Calculated properties

CaCl2-type calcium bromide by r2SCAN+rVV10 -> V/N 32 A^3/atom [measured: volume = 32.74 Å³/atom (diffraction)]
U$_{2}$CoS$_{5}$ (No. 15) by r²SCAN -> phonon free energy at 50 K 34 meV per atom, phonon free energy at 100 K 30 meV per atom, phonon free energy at 200 K 11 meV per atom, phonon free energy at 298 K -18 meV per atom, phonon free energy at 600 K -149 meV per atom, phonon free energy at 1000 K -382 meV per atom
Sr2SnTe3 (Immm), holes by r2SCAN + spin-orbit coupling (remark: The undoped crystal's own electrons and holes change the coefficient by 10 μV/K or more up to 10¹⁸ per cm³ at 900 K, and the second set's often at heavier doping and lower temperature too. Those values hang on the gap, and on giving electrons and holes the same relaxation time. r2SCAN usually makes a gap too narrow. HSE06 gives these bands a gap of 1.56 eV) -> S at carrier concentration 1e+18 cm⁻³ and T = 900 K 687 μV K⁻¹, S at carrier concentration 1e+19 cm⁻³ and T = 900 K 504 μV K⁻¹, S at carrier concentration 1e+20 cm⁻³ and T = 900 K 305 μV K⁻¹, S at carrier concentration 1e+21 cm⁻³ and T = 900 K 101 μV K⁻¹
MgNb2O6 (Pbcn) by r²SCAN -> root-mean-square displacement of Mg along one axis at 0 K 0.051 Å, root-mean-square displacement of Nb along one axis at 0 K 0.032 Å, root-mean-square displacement of O along one axis at 0 K 0.054 Å